With GGA-PBEsol, we obtain for face-centered cubic aluminum (remark: doubtful) a G_VRH of 37.43 GPa, a polycrystalline Young's modulus (Hill) of 97.63 GPa, an isotropic Poisson ratio (VRH) of 0.304, a v_L (polycrystal) of 6.922 km s⁻¹, a polycrystalline transverse sound velocity of 3.673 km s⁻¹ and an elastic-constant Debye temperature T_D of 483.5 K. Experiment gives Al (Fm-3m) a shear modulus of 26.1 GPa (293 K), a Young's modulus of 70 GPa (thin rod), a Poisson's ratio of 0.33 (fcc), a longitudinal speed of sound of 6320 m/s (acoustic wave velocities), a transverse speed of sound of 3.1 km/s (273 K) and a Debye temperature of 398 K (representative value).

Calculations on rock-salt barium selenide with GGA-PBEsol yield a G_VRH of 22.82 GPa, a polycrystalline Young's modulus (Hill) of 57.63 GPa, a single-crystal elastic constant C11 of 93.95 GPa, a single-crystal elastic constant C12 of 13.73 GPa, a single-crystal elastic constant C44 of 15.35 GPa and an isotropic Poisson ratio (VRH) of 0.263.

Calculations on Ga2MgGeN4 [I-4] with PET-OMAD-S (machine-learned potential) yield a G_VRH of 92.31 GPa, a polycrystalline Young's modulus (Hill) of 233.9 GPa, a single-crystal elastic constant C11 of 239.2 GPa, a single-crystal elastic constant C12 of 130.8 GPa, a single-crystal elastic constant C13 of 129.5 GPa and a single-crystal elastic constant C33 of 249.3 GPa.

With GGA-PBEsol, we obtain for GaSrSiH [P3m1] a G_VRH of 45.20 GPa, a polycrystalline Young's modulus (Hill) of 106.6 GPa, a single-crystal elastic constant C11 of 154.3 GPa, a single-crystal elastic constant C12 of 35.95 GPa and a single-crystal elastic constant C13 of 24.31 GPa.

Calculations on Al2PSb [R3m] with PET-OMAD-S (machine-learned potential) yield a G_VRH of 30.37 GPa, a polycrystalline Young's modulus (Hill) of 78.60 GPa, a single-crystal elastic constant C11 of 105.6 GPa, a single-crystal elastic constant C12 of 41.38 GPa, a single-crystal elastic constant C13 of 39.77 GPa and a single-crystal elastic constant C33 of 119.9 GPa.

With GGA-PBEsol, we obtain for ordered Al0.5Ga0.5P [P-4m2] a G_VRH of 49.19 GPa, a polycrystalline Young's modulus (Hill) of 123.9 GPa, a single-crystal elastic constant C11 of 160.8 GPa, a single-crystal elastic constant C12 of 33.43 GPa and a single-crystal elastic constant C13 of 63.12 GPa.

Calculations on calcium hexaboride (CaB6) [Pm-3m] with GGA-PBEsol yield a G_VRH of 84.61 GPa, a polycrystalline Young's modulus (Hill) of 214.3 GPa, a single-crystal elastic constant C11 of 442.4 GPa, a single-crystal elastic constant C12 of 8.36 GPa, a single-crystal elastic constant C44 of 39.50 GPa and an isotropic Poisson ratio (VRH) of 0.267. Experiment gives it a Young's modulus of 451.11 GPa (293 K).

With GGA-PBEsol, we obtain for zinc-blende beryllium telluride a G_VRH of 40.69 GPa, a polycrystalline Young's modulus (Hill) of 99.66 GPa, a single-crystal elastic constant C11 of 99.95 GPa, a single-crystal elastic constant C12 of 40.49 GPa, a single-crystal elastic constant C44 of 50.21 GPa and a max. Γ phonon freq. (computed cell) of 542.4 cm⁻¹. Measurements on BeTe (F-43m) find a C11 of 89 GPa (film, Raman frequencies of folded acoustic phonons).

With GGA-PBEsol, we obtain for B3 aluminum antimonide (+1.5% (001) biaxial strain) a G_VRH of 28.93 GPa, a polycrystalline Young's modulus (Hill) of 72.91 GPa, a strain energy of 3.110 meV/atom, a mean in-plane stress σ_∥ (positive = tensile) of 1.146 GPa and an isotropic Poisson ratio (VRH) of 0.260. When unstrained AlSb (F-43m) is measured, the shear modulus is 31.9 GPa and the Young's modulus is 83 GPa (polycrystal, 298 K). When unstrained AlSb (zincblende, F-43m) is measured, the Poisson's ratio is 0.33.

With PET-OMAD-S (machine-learned potential), we obtain for Sr2H2BrCl [P4mm] a G_VRH of 20.98 GPa, a polycrystalline Young's modulus (Hill) of 52.98 GPa, a max. Γ phonon freq. (computed cell) of 976.4 cm⁻¹, an energy of mixing ΔE_mix (reference states: SrHCl and SrHBr, both in space group P4/nmm) of 5.989 meV/atom, an isotropic Poisson ratio (VRH) of 0.263 and a v_L (polycrystal) of 3.999 km s⁻¹.

Calculations on face-centered cubic hafnium with PET-OMAD-S (machine-learned potential) yield a G_VRH of 29.96 GPa, a polycrystalline Young's modulus (Hill) of 82.40 GPa, a single-crystal elastic constant C11 of 124.8 GPa, a single-crystal elastic constant C12 of 102.7 GPa, a single-crystal elastic constant C44 of 56.90 GPa and an isotropic Poisson ratio (VRH) of 0.375. Experimentally, Hf (P63/mmc) has a shear modulus of 55.8 GPa (polycrystal average from elastic constants) and a Poisson's ratio of 0.26 (293 K). Experimentally, Hf (hcp, P63/mmc) has a Young's modulus of 143 GPa.

With PET-OMAD-S (machine-learned potential), we obtain for zinc-blende silicon carbide (under 4 GPa) a G_VRH of 176.3 GPa, a polycrystalline Young's modulus (Hill) of 420.7 GPa, a single-crystal elastic constant C11 of 386.0 GPa, a single-crystal elastic constant C12 of 149.6 GPa, a single-crystal elastic constant C44 of 230.6 GPa and an isotropic Poisson ratio (VRH) of 0.193. Measurements on SiC (F-43m) at ambient pressure find a Poisson's ratio of 0.2 (chemical vapour deposited). Measurements on SiC (cubic, F-43m) at ambient pressure find a C11 of 390 GPa and a C44 of 256 GPa. Measurements on SiC (zinc blende (3C, beta), F-43m) at ambient pressure find a shear modulus of 192 GPa (quoted earlier experiment). Measurements on SiC (β (3C), F-43m) at ambient pressure find a Young's modulus of 480 GPa (single crystal, whiskers, along whisker axis). Measurements on SiC (β, F-43m) at ambient pressure find a C12 of 142 GPa (single crystal, 298 K).

Calculations on rock-salt CaS [Fm-3m] (at 3 GPa) with PET-OMAD-S (machine-learned potential) yield a G_VRH of 44.70 GPa, a polycrystalline Young's modulus (Hill) of 110.6 GPa, a single-crystal elastic constant C11 of 162.4 GPa, a single-crystal elastic constant C12 of 23.85 GPa, a single-crystal elastic constant C44 of 33.09 GPa and an isotropic Poisson ratio (VRH) of 0.237.

With PET-OMat-S (machine-learned potential), we obtain for ZrRuPtSi2 [I-4m2] a G_VRH of 85.19 GPa, a polycrystalline Young's modulus (Hill) of 221.8 GPa, a single-crystal elastic constant C11 of 290.8 GPa, a single-crystal elastic constant C12 of 157.9 GPa, a single-crystal elastic constant C13 of 112.0 GPa and a single-crystal elastic constant C33 of 331.7 GPa.

With SevenNet-l3i5 (machine-learned potential), we obtain for Co2RuNb [P4/mmm] a G_VRH of 38.88 GPa, a polycrystalline Young's modulus (Hill) of 110.0 GPa, a single-crystal elastic constant C11 of 306.4 GPa, a single-crystal elastic constant C12 of 249.8 GPa, a single-crystal elastic constant C13 of 164.8 GPa and a single-crystal elastic constant C33 of 230.7 GPa.

With MACE-MPA-0 (machine-learned potential), we obtain for CdBeSSe [P3m1] a G_VRH of 22.85 GPa, a polycrystalline Young's modulus (Hill) of 60.57 GPa, a single-crystal elastic constant C11 of 72.28 GPa, a single-crystal elastic constant C12 of 38.64 GPa, a single-crystal elastic constant C13 of 45.16 GPa and a single-crystal elastic constant C33 of 147.2 GPa.